Calculations on the beta-diplatinum silicide(11-21) surface with RPBE yield a hydrogen adsorption energy calculated with the RPBE functional of -0.395 eV, a *CO adsorption energy ΔE from RPBE of -1.37 eV and an E_ads(H) − E_ads(CO) (RPBE) of 0.98 eV.
Calculations on SrSiTeO6 (No. 149) with r²SCAN (on a learned potential's structures, which DFT didn't relax again where its forces were small, with any size correction from that potential's own relaxations) (remark: here with no correction for the supercell's size) yield a copper interstitial migration energy along the most favorable pathway of 0.767 eV.
With DFT (r2SCAN), we obtain for AgNbZr (No. 129) an E_f of -0.07 eV/atom.
Calculations on NaCl-type scandium antimonide with r²SCAN+rVV10 yield a cell volume per atom of 25.1 Å^3/atom. In the lab, ScSb (Fm-3m) shows a volume of 24.87 Å³/atom (diffraction).
With a search for surface states (r²SCAN), we obtain for ZrOSe (No. 198) (remark: may differ on a face or cut of like energy) a calculated extension of empty surface states into the gap from the conduction band edge of 0.03 eV, a calculated extent of occupied surface states into the band gap of 0.03 eV and a calculated total extent of surface states into the band gap of 0.06 eV.
With HSE06+D3, we obtain for Ag2HgSiSe3S (Cm) a cell volume per atom of 23.8 Å^3/atom.
Calculations on betaII-lithium iron silicate with r²SCAN+U yield a D_calc of 3.27 g/cm^3 and an energy relative to competing phases of -24 meV/atom.
Calculations on the Sn2OF2(110) surface (No. 12) with the study of adsorption in HSE06 (starting from r²SCAN+rVV10's structures) yield an E_ads(H) from HSE06 of 1.13 eV.
Calculations on Sn2Al2La3 (No. 71) with DFT (r2SCAN) yield a modulus of elasticity in shear of 39 GPa and an E-modulus of 97 GPa.
With r²SCAN+D4, we obtain for Bi2GeSe4 (No. 166) an E_f of -0.35 eV/atom.
With DFT (r2SCAN), we obtain for Ir3FeCe2 (No. 166) a D_calc of 14.14 g/cm^3, an energy relative to competing phases of -27 meV/atom, an E_coh of 6.39 eV/atom and a DOS at E_F of 1.09 per eV per atom.
With DFT (r2SCAN), we obtain for the LaLi3P2(01-12) surface (No. 164) a surface formation energy of 0.76 J/m^2.
Calculations on full-Heusler GaNbFe2 (No. 225) with DFT (r2SCAN) yield a bulk modulus K of 153 GPa.
Calculations on the (100) surface of KInTe2 (I4/mcm) with DD-RSH-CAM, as a correction to r²SCAN+rVV10 (remark: about 2.2 eV less on a face of like energy) yield an ionisation energy (DD-RSH-CAM) of 5.87 eV and an electron affinity (EA) from the DD-RSH-CAM hybrid functional of 3.85 eV.
With hybrid DFT (HSE06), we obtain for Ca3Al2O6 (P1) a calculated E_gap of 5.06 eV.
Calculations on Cu2GeTe2Se (No. 36) with r²SCAN+rVV10 yield a calculated E_gap of 0.00 eV.
With G₀W₀@r²SCAN, we obtain for AlAsSe3 (No. 36) a quasi-particle gap from single-shot GW of 1.57 eV.
Calculations on NbInBi2O7 (No. 74) with DFT (r2SCAN) yield a modulus of elasticity in shear of 71 GPa and an E-modulus of 185 GPa.
Calculations on Pd3Na2P3 (No. 71) with DFT (r2SCAN) yield a D_calc of 5.50 g/cm^3, an energy relative to competing phases of 29 meV/atom, an E_coh of 3.63 eV/atom and a DOS at E_F of 0.55 per eV per atom.
Calculations on the BiKO2(10-1) surface (No. 15) with r²SCAN+rVV10 yield an ionization energy (IE) calculated with a semilocal XC functional of 5.62 eV and a semilocal EA of 3.59 eV.
Calculations on MoScO4 (No. 60) with hybrid DFT (HSE06) yield a calculated min. direct gap of 1.54 eV.
Calculations on interstitial B in Ni4CaSi (No. 65) with DFT (r2SCAN) yield a B binding energy (one added atom) of -0.56 eV, a ΔV_rel(B_i) of 12.1 Å3 and a change in the cell's net magnetic moment due to a single boron interstitial of 0.00 μB.
Calculations on La5Ge3 (No. 193) with DFT (r2SCAN) yield a D_calc of 6.17 g/cm^3, an energy relative to competing phases of 39 meV/atom, an E_coh of 4.72 eV/atom and a DOS at E_F of 0.68 per eV per atom.
With DFT (r2SCAN), we obtain for cubic Laves phase Mg2La a D_calc of 3.66 g/cm^3, an energy relative to competing phases of -7 meV/atom, an E_coh of 2.60 eV/atom and a DOS at E_F of 0.74 per eV per atom. When it is measured, the density is 3.677 g/cm³.